Computed values

[HSE06 hybrid DFT] GdCuS2 [P21/c, monoclinic] (remark: without scattering by spins): κ_L along a at 300 K (HSE06, BTE) = 1.61 W m-1 K-1, κ_L along b at 300 K (BTE, HSE06) = 2.04 W m-1 K-1, HSE06 κ_ph(300 K) along the crystallographic c axis from the Peierls–Boltzmann equation = 1.87 W m-1 K-1, average lattice thermal conductivity without isotope scattering at 300 K from the Boltzmann transport equation using HSE06 = 1.84 W m-1 K-1, lattice contribution to the thermal conductivity at 300 K, maximum over all directions (Boltzmann transport, HSE06) = 2.04 W m-1 K-1
[HSE06 hybrid DFT] manganese niobate [Pbcn, orthorhombic] (remark: without scattering by spins): κ_L along a at 300 K (HSE06, BTE) = 3.66 W m-1 K-1, κ_L along b at 300 K (BTE, HSE06) = 3.75 W m-1 K-1, HSE06 κ_ph(300 K) along the crystallographic c axis from the Peierls–Boltzmann equation = 6.17 W m-1 K-1, average lattice thermal conductivity without isotope scattering at 300 K from the Boltzmann transport equation using HSE06 = 4.54 W m-1 K-1, lattice contribution to the thermal conductivity at 300 K, maximum over all directions (Boltzmann transport, HSE06) = 6.17 W m-1 K-1
[HSE06 hybrid DFT] BeGeP2 [I-42d]: κ_L along a at 300 K (HSE06, BTE) = 69.78 W m-1 K-1, κ_L along b at 300 K (BTE, HSE06) = 69.78 W m-1 K-1, HSE06 κ_ph(300 K) along the crystallographic c axis from the Peierls–Boltzmann equation = 72.91 W m-1 K-1, phonon MFP at 50% of cumulative κ_L at 300 K from the HSE06 Boltzmann transport equation = 543.2 nm, average lattice thermal conductivity without isotope scattering at 300 K from the Boltzmann transport equation using HSE06 = 85.16 W m-1 K-1, four-phonon scattering fraction for heat-carrying phonons at 300 K (BTE, HSE06) = 5.2 %
[HSE06 hybrid DFT] zinc-blende gallium arsenide: κ_L along a at 300 K (HSE06, BTE) = 45.05 W m-1 K-1, κ_L along b at 300 K (BTE, HSE06) = 45.05 W m-1 K-1, HSE06 κ_ph(300 K) along the crystallographic c axis from the Peierls–Boltzmann equation = 45.05 W m-1 K-1, phonon MFP at 50% of cumulative κ_L at 300 K from the HSE06 Boltzmann transport equation = 213.4 nm, average lattice thermal conductivity without isotope scattering at 300 K from the Boltzmann transport equation using HSE06 = 46.09 W m-1 K-1, four-phonon scattering fraction for heat-carrying phonons at 300 K (BTE, HSE06) = 10.1 %; vs measured: thermal conductivity 0.46 W/(cm K) (300 K), thermal conductivity 0.46 W/(cm K) (high resistivity)
[HSE06 hybrid DFT] AgCd2InS4 [Cm, monoclinic]: κ_L along a at 300 K (HSE06, BTE) = 1.97 W m-1 K-1, κ_L along b at 300 K (BTE, HSE06) = 2.66 W m-1 K-1, HSE06 κ_ph(300 K) along the crystallographic c axis from the Peierls–Boltzmann equation = 2.05 W m-1 K-1, phonon MFP at 50% of cumulative κ_L at 300 K from the HSE06 Boltzmann transport equation = 40.5 nm, average lattice thermal conductivity without isotope scattering at 300 K from the Boltzmann transport equation using HSE06 = 2.24 W m-1 K-1, four-phonon scattering fraction for heat-carrying phonons at 300 K (BTE, HSE06) = 29.6 %
[HSE06 hybrid DFT] K2HgSnSe4 [I-42m, tetragonal]: κ_L along a at 300 K (HSE06, BTE) = 0.37 W m-1 K-1, κ_L along b at 300 K (BTE, HSE06) = 0.37 W m-1 K-1, HSE06 κ_ph(300 K) along the crystallographic c axis from the Peierls–Boltzmann equation = 1.25 W m-1 K-1, phonon MFP at 50% of cumulative κ_L at 300 K from the HSE06 Boltzmann transport equation = 8.4 nm, average lattice thermal conductivity without isotope scattering at 300 K from the Boltzmann transport equation using HSE06 = 0.67 W m-1 K-1, four-phonon scattering fraction for heat-carrying phonons at 300 K (BTE, HSE06) = 18.7 %
[HSE06 hybrid DFT] chernovite-(Y) (yttrium arsenate): κ_L along a at 300 K (HSE06, BTE) = 10.22 W m-1 K-1, κ_L along b at 300 K (BTE, HSE06) = 10.22 W m-1 K-1, HSE06 κ_ph(300 K) along the crystallographic c axis from the Peierls–Boltzmann equation = 16.75 W m-1 K-1, phonon MFP at 50% of cumulative κ_L at 300 K from the HSE06 Boltzmann transport equation = 31.5 nm, average lattice thermal conductivity without isotope scattering at 300 K from the Boltzmann transport equation using HSE06 = 12.41 W m-1 K-1, four-phonon scattering fraction for heat-carrying phonons at 300 K (BTE, HSE06) = 6.0 %
[HSE06 hybrid DFT] CaSiTeO6 [P312]: κ_L along a at 300 K (HSE06, BTE) = 17.76 W m-1 K-1, κ_L along b at 300 K (BTE, HSE06) = 17.76 W m-1 K-1, HSE06 κ_ph(300 K) along the crystallographic c axis from the Peierls–Boltzmann equation = 5.96 W m-1 K-1, phonon MFP at 50% of cumulative κ_L at 300 K from the HSE06 Boltzmann transport equation = 46.3 nm, average lattice thermal conductivity without isotope scattering at 300 K from the Boltzmann transport equation using HSE06 = 14.17 W m-1 K-1, four-phonon scattering fraction for heat-carrying phonons at 300 K (BTE, HSE06) = 3.7 %
[HSE06 hybrid DFT] normal spinel cobalt gallate (remark: without scattering by spins): κ_L along a at 300 K (HSE06, BTE) = 24.71 W m-1 K-1, κ_L along b at 300 K (BTE, HSE06) = 24.71 W m-1 K-1, HSE06 κ_ph(300 K) along the crystallographic c axis from the Peierls–Boltzmann equation = 24.71 W m-1 K-1, average lattice thermal conductivity without isotope scattering at 300 K from the Boltzmann transport equation using HSE06 = 24.85 W m-1 K-1, lattice contribution to the thermal conductivity at 300 K, maximum over all directions (Boltzmann transport, HSE06) = 24.71 W m-1 K-1; vs measured: thermal conductivity 13.4 W/(m K) (spinel, single crystal, 298 K)
[HSE06 hybrid DFT] IrSb2 [P21/c, monoclinic]: κ_L along a at 300 K (HSE06, BTE) = 21.27 W m-1 K-1, κ_L along b at 300 K (BTE, HSE06) = 22.90 W m-1 K-1, HSE06 κ_ph(300 K) along the crystallographic c axis from the Peierls–Boltzmann equation = 23.29 W m-1 K-1, phonon MFP at 50% of cumulative κ_L at 300 K from the HSE06 Boltzmann transport equation = 116.4 nm, average lattice thermal conductivity without isotope scattering at 300 K from the Boltzmann transport equation using HSE06 = 22.21 W m-1 K-1, four-phonon scattering fraction for heat-carrying phonons at 300 K (BTE, HSE06) = 3.2 %
[HSE06 hybrid DFT] CaSn(BO3)2 [R-3, rhombohedral]: κ_L along a at 300 K (HSE06, BTE) = 12.66 W m-1 K-1, κ_L along b at 300 K (BTE, HSE06) = 12.66 W m-1 K-1, HSE06 κ_ph(300 K) along the crystallographic c axis from the Peierls–Boltzmann equation = 7.21 W m-1 K-1, phonon MFP at 50% of cumulative κ_L at 300 K from the HSE06 Boltzmann transport equation = 51.3 nm, average lattice thermal conductivity without isotope scattering at 300 K from the Boltzmann transport equation using HSE06 = 11.15 W m-1 K-1, four-phonon scattering fraction for heat-carrying phonons at 300 K (BTE, HSE06) = 4.0 %
[HSE06 hybrid DFT] magnesium tantalate [Pbcn, orthorhombic]: κ_L along a at 300 K (HSE06, BTE) = 4.58 W m-1 K-1, κ_L along b at 300 K (BTE, HSE06) = 5.16 W m-1 K-1, HSE06 κ_ph(300 K) along the crystallographic c axis from the Peierls–Boltzmann equation = 8.17 W m-1 K-1, phonon MFP at 50% of cumulative κ_L at 300 K from the HSE06 Boltzmann transport equation = 40.8 nm, average lattice thermal conductivity without isotope scattering at 300 K from the Boltzmann transport equation using HSE06 = 6.02 W m-1 K-1, four-phonon scattering fraction for heat-carrying phonons at 300 K (BTE, HSE06) = 3.0 %
[HSE06 hybrid DFT] alpha-Ga4GeO8 [C2/m]: κ_L along a at 300 K (HSE06, BTE) = 9.32 W m-1 K-1, κ_L along b at 300 K (BTE, HSE06) = 22.15 W m-1 K-1, HSE06 κ_ph(300 K) along the crystallographic c axis from the Peierls–Boltzmann equation = 12.64 W m-1 K-1, phonon MFP at 50% of cumulative κ_L at 300 K from the HSE06 Boltzmann transport equation = 56.6 nm, average lattice thermal conductivity without isotope scattering at 300 K from the Boltzmann transport equation using HSE06 = 15.10 W m-1 K-1, four-phonon scattering fraction for heat-carrying phonons at 300 K (BTE, HSE06) = 4.5 %
[HSE06 hybrid DFT] magnesium metagermanate ilmenite: κ_L along a at 300 K (HSE06, BTE) = 17.58 W m-1 K-1, κ_L along b at 300 K (BTE, HSE06) = 17.58 W m-1 K-1, HSE06 κ_ph(300 K) along the crystallographic c axis from the Peierls–Boltzmann equation = 13.68 W m-1 K-1, phonon MFP at 50% of cumulative κ_L at 300 K from the HSE06 Boltzmann transport equation = 62.1 nm, average lattice thermal conductivity without isotope scattering at 300 K from the Boltzmann transport equation using HSE06 = 16.71 W m-1 K-1, four-phonon scattering fraction for heat-carrying phonons at 300 K (BTE, HSE06) = 3.0 %
[HSE06 hybrid DFT] Cu2MgO4 [I41/amd, tetragonal]: κ_L along a at 300 K (HSE06, BTE) = 47.51 W m-1 K-1, κ_L along b at 300 K (BTE, HSE06) = 47.51 W m-1 K-1, HSE06 κ_ph(300 K) along the crystallographic c axis from the Peierls–Boltzmann equation = 6.53 W m-1 K-1, phonon MFP at 50% of cumulative κ_L at 300 K from the HSE06 Boltzmann transport equation = 59.3 nm, average lattice thermal conductivity without isotope scattering at 300 K from the Boltzmann transport equation using HSE06 = 34.65 W m-1 K-1, four-phonon scattering fraction for heat-carrying phonons at 300 K (BTE, HSE06) = 6.1 %
[HSE06 hybrid DFT] CaFe3O5 [Cmcm, orthorhombic] (remark: without scattering by spins): κ_L along a at 300 K (HSE06, BTE) = 6.70 W m-1 K-1, κ_L along b at 300 K (BTE, HSE06) = 4.33 W m-1 K-1, HSE06 κ_ph(300 K) along the crystallographic c axis from the Peierls–Boltzmann equation = 3.72 W m-1 K-1, average lattice thermal conductivity without isotope scattering at 300 K from the Boltzmann transport equation using HSE06 = 4.93 W m-1 K-1, lattice contribution to the thermal conductivity at 300 K, maximum over all directions (Boltzmann transport, HSE06) = 6.70 W m-1 K-1
[HSE06 hybrid DFT] δ-aluminum oxyhydroxide [Pmn21, orthorhombic]: κ_L along a at 300 K (HSE06, BTE) = 38.53 W m-1 K-1, κ_L along b at 300 K (BTE, HSE06) = 21.10 W m-1 K-1, HSE06 κ_ph(300 K) along the crystallographic c axis from the Peierls–Boltzmann equation = 22.91 W m-1 K-1, phonon MFP at 50% of cumulative κ_L at 300 K from the HSE06 Boltzmann transport equation = 23.6 nm, average lattice thermal conductivity without isotope scattering at 300 K from the Boltzmann transport equation using HSE06 = 27.65 W m-1 K-1, four-phonon scattering fraction for heat-carrying phonons at 300 K (BTE, HSE06) = 5.0 %; vs measured: thermal conductivity 10.9 W/(m K) (polycrystal, 295 K, time-domain thermoreflectance)
[HSE06 hybrid DFT] Ba(IO3)2 [C2/c]: κ_L along a at 300 K (HSE06, BTE) = 1.06 W m-1 K-1, κ_L along b at 300 K (BTE, HSE06) = 0.66 W m-1 K-1, HSE06 κ_ph(300 K) along the crystallographic c axis from the Peierls–Boltzmann equation = 1.26 W m-1 K-1, phonon MFP at 50% of cumulative κ_L at 300 K from the HSE06 Boltzmann transport equation = 8.1 nm, average lattice thermal conductivity without isotope scattering at 300 K from the Boltzmann transport equation using HSE06 = 1.03 W m-1 K-1, four-phonon scattering fraction for heat-carrying phonons at 300 K (BTE, HSE06) = 15.1 %
[HSE06 hybrid DFT] YWN3 [C2/c, monoclinic]: κ_L along a at 300 K (HSE06, BTE) = 6.76 W m-1 K-1, κ_L along b at 300 K (BTE, HSE06) = 5.66 W m-1 K-1, HSE06 κ_ph(300 K) along the crystallographic c axis from the Peierls–Boltzmann equation = 10.82 W m-1 K-1, phonon MFP at 50% of cumulative κ_L at 300 K from the HSE06 Boltzmann transport equation = 52.1 nm, average lattice thermal conductivity without isotope scattering at 300 K from the Boltzmann transport equation using HSE06 = 7.77 W m-1 K-1, four-phonon scattering fraction for heat-carrying phonons at 300 K (BTE, HSE06) = 4.0 %
[HSE06 hybrid DFT] SrZn2O3 [Immm, orthorhombic]: κ_L along a at 300 K (HSE06, BTE) = 4.04 W m-1 K-1, κ_L along b at 300 K (BTE, HSE06) = 4.31 W m-1 K-1, HSE06 κ_ph(300 K) along the crystallographic c axis from the Peierls–Boltzmann equation = 3.64 W m-1 K-1, phonon MFP at 50% of cumulative κ_L at 300 K from the HSE06 Boltzmann transport equation = 12.2 nm, average lattice thermal conductivity without isotope scattering at 300 K from the Boltzmann transport equation using HSE06 = 4.02 W m-1 K-1, four-phonon scattering fraction for heat-carrying phonons at 300 K (BTE, HSE06) = 12.8 %
[HSE06 hybrid DFT] SrLaMgRuO6 [Pc] (remark: without scattering by spins): κ_L along a at 300 K (HSE06, BTE) = 3.62 W m-1 K-1, κ_L along b at 300 K (BTE, HSE06) = 3.15 W m-1 K-1, HSE06 κ_ph(300 K) along the crystallographic c axis from the Peierls–Boltzmann equation = 3.62 W m-1 K-1, average lattice thermal conductivity without isotope scattering at 300 K from the Boltzmann transport equation using HSE06 = 3.48 W m-1 K-1, lattice contribution to the thermal conductivity at 300 K, maximum over all directions (Boltzmann transport, HSE06) = 3.65 W m-1 K-1
[HSE06 hybrid DFT] CdGa4Sb4Se [R3m, rhombohedral]: κ_L along a at 300 K (HSE06, BTE) = 13.09 W m-1 K-1, κ_L along b at 300 K (BTE, HSE06) = 13.09 W m-1 K-1, HSE06 κ_ph(300 K) along the crystallographic c axis from the Peierls–Boltzmann equation = 8.12 W m-1 K-1, phonon MFP at 50% of cumulative κ_L at 300 K from the HSE06 Boltzmann transport equation = 154.9 nm, average lattice thermal conductivity without isotope scattering at 300 K from the Boltzmann transport equation using HSE06 = 11.65 W m-1 K-1, four-phonon scattering fraction for heat-carrying phonons at 300 K (BTE, HSE06) = 16.6 %
[HSE06 hybrid DFT] Ca5VO6 [C2/m, monoclinic] (remark: without scattering by spins): κ_L along a at 300 K (HSE06, BTE) = 16.17 W m-1 K-1, κ_L along b at 300 K (BTE, HSE06) = 15.58 W m-1 K-1, HSE06 κ_ph(300 K) along the crystallographic c axis from the Peierls–Boltzmann equation = 16.63 W m-1 K-1, average lattice thermal conductivity without isotope scattering at 300 K from the Boltzmann transport equation using HSE06 = 16.08 W m-1 K-1, lattice contribution to the thermal conductivity at 300 K, maximum over all directions (Boltzmann transport, HSE06) = 17.19 W m-1 K-1
[HSE06 hybrid DFT] Ca2Mn3O8 [C2/m, monoclinic] (remark: without scattering by spins): κ_L along a at 300 K (HSE06, BTE) = 12.83 W m-1 K-1, κ_L along b at 300 K (BTE, HSE06) = 17.99 W m-1 K-1, HSE06 κ_ph(300 K) along the crystallographic c axis from the Peierls–Boltzmann equation = 21.18 W m-1 K-1, average lattice thermal conductivity without isotope scattering at 300 K from the Boltzmann transport equation using HSE06 = 17.19 W m-1 K-1, lattice contribution to the thermal conductivity at 300 K, maximum over all directions (Boltzmann transport, HSE06) = 21.19 W m-1 K-1
[HSE06 hybrid DFT] lithium orthotantalate [P2/c, monoclinic]: κ_L along a at 300 K (HSE06, BTE) = 2.04 W m-1 K-1, κ_L along b at 300 K (BTE, HSE06) = 2.35 W m-1 K-1, HSE06 κ_ph(300 K) along the crystallographic c axis from the Peierls–Boltzmann equation = 3.02 W m-1 K-1, phonon MFP at 50% of cumulative κ_L at 300 K from the HSE06 Boltzmann transport equation = 25.1 nm, average lattice thermal conductivity without isotope scattering at 300 K from the Boltzmann transport equation using HSE06 = 2.50 W m-1 K-1, four-phonon scattering fraction for heat-carrying phonons at 300 K (BTE, HSE06) = 10.4 %
[HSE06 hybrid DFT] ordered CdTe0.25S0.75 [R3m, rhombohedral]: κ_L along a at 300 K (HSE06, BTE) = 5.70 W m-1 K-1, κ_L along b at 300 K (BTE, HSE06) = 5.70 W m-1 K-1, HSE06 κ_ph(300 K) along the crystallographic c axis from the Peierls–Boltzmann equation = 4.66 W m-1 K-1, phonon MFP at 50% of cumulative κ_L at 300 K from the HSE06 Boltzmann transport equation = 76.5 nm, average lattice thermal conductivity without isotope scattering at 300 K from the Boltzmann transport equation using HSE06 = 5.50 W m-1 K-1, four-phonon contribution to the total scattering rate of heat-carrying phonons at 300 K (HSE06) = 26.4 %
[HSE06 hybrid DFT] CuFeO3 [R-3, rhombohedral] (remark: without scattering by spins): κ_L along a at 300 K (HSE06, BTE) = 14.70 W m-1 K-1, κ_L along b at 300 K (BTE, HSE06) = 14.70 W m-1 K-1, HSE06 κ_ph(300 K) along the crystallographic c axis from the Peierls–Boltzmann equation = 15.03 W m-1 K-1, average lattice thermal conductivity without isotope scattering at 300 K from the Boltzmann transport equation using HSE06 = 14.89 W m-1 K-1, lattice contribution to the thermal conductivity at 300 K, maximum over all directions (Boltzmann transport, HSE06) = 15.03 W m-1 K-1
[HSE06 hybrid DFT] Zn2SnGeN4 [Pmn21, orthorhombic]: κ_L along a at 300 K (HSE06, BTE) = 50.05 W m-1 K-1, κ_L along b at 300 K (BTE, HSE06) = 42.31 W m-1 K-1, HSE06 κ_ph(300 K) along the crystallographic c axis from the Peierls–Boltzmann equation = 49.33 W m-1 K-1, phonon MFP at 50% of cumulative κ_L at 300 K from the HSE06 Boltzmann transport equation = 401.0 nm, average lattice thermal conductivity without isotope scattering at 300 K from the Boltzmann transport equation using HSE06 = 50.90 W m-1 K-1, four-phonon scattering fraction for heat-carrying phonons at 300 K (BTE, HSE06) = 3.3 %
[HSE06+D3] Bi2Sn2Te5 [P-3m1, trigonal]: κ_L along a at 300 K (HSE06, BTE) = 2.21 W m-1 K-1, κ_L along b at 300 K (BTE, HSE06) = 2.21 W m-1 K-1, HSE06 κ_ph(300 K) along the crystallographic c axis from the Peierls–Boltzmann equation = 1.52 W m-1 K-1, four-phonon scattering fraction for heat-carrying phonons at 300 K (BTE, HSE06) = 10.1 %, lattice contribution to the thermal conductivity at 300 K, maximum over all directions (Boltzmann transport, HSE06) = 2.21 W m-1 K-1, phonon MFP at 50% of cumulative κ_L at 300 K from the HSE06 Boltzmann transport equation = 15.5 nm
[HSE06 hybrid DFT] CdAsP [I212121, orthorhombic]: κ_L along a at 300 K (HSE06, BTE) = 5.70 W m-1 K-1, κ_L along b at 300 K (BTE, HSE06) = 3.37 W m-1 K-1, HSE06 κ_ph(300 K) along the crystallographic c axis from the Peierls–Boltzmann equation = 3.94 W m-1 K-1, phonon MFP at 50% of cumulative κ_L at 300 K from the HSE06 Boltzmann transport equation = 75.7 nm, average lattice thermal conductivity without isotope scattering at 300 K from the Boltzmann transport equation using HSE06 = 4.38 W m-1 K-1, four-phonon scattering fraction for heat-carrying phonons at 300 K (BTE, HSE06) = 7.3 %
[HSE06 hybrid DFT] HgZnO2 [R-3m]: κ_L along a at 300 K (HSE06, BTE) = 5.08 W m-1 K-1, κ_L along b at 300 K (BTE, HSE06) = 5.08 W m-1 K-1, HSE06 κ_ph(300 K) along the crystallographic c axis from the Peierls–Boltzmann equation = 10.72 W m-1 K-1, phonon MFP at 50% of cumulative κ_L at 300 K from the HSE06 Boltzmann transport equation = 23.1 nm, average lattice thermal conductivity without isotope scattering at 300 K from the Boltzmann transport equation using HSE06 = 7.01 W m-1 K-1, four-phonon scattering fraction for heat-carrying phonons at 300 K (BTE, HSE06) = 9.3 %
[HSE06 hybrid DFT] ZnGa10O16 [R3m, rhombohedral]: κ_L along a at 300 K (HSE06, BTE) = 12.55 W m-1 K-1, κ_L along b at 300 K (BTE, HSE06) = 12.55 W m-1 K-1, HSE06 κ_ph(300 K) along the crystallographic c axis from the Peierls–Boltzmann equation = 12.91 W m-1 K-1, phonon MFP at 50% of cumulative κ_L at 300 K from the HSE06 Boltzmann transport equation = 95.4 nm, average lattice thermal conductivity without isotope scattering at 300 K from the Boltzmann transport equation using HSE06 = 12.78 W m-1 K-1, four-phonon scattering fraction for heat-carrying phonons at 300 K (BTE, HSE06) = 3.8 %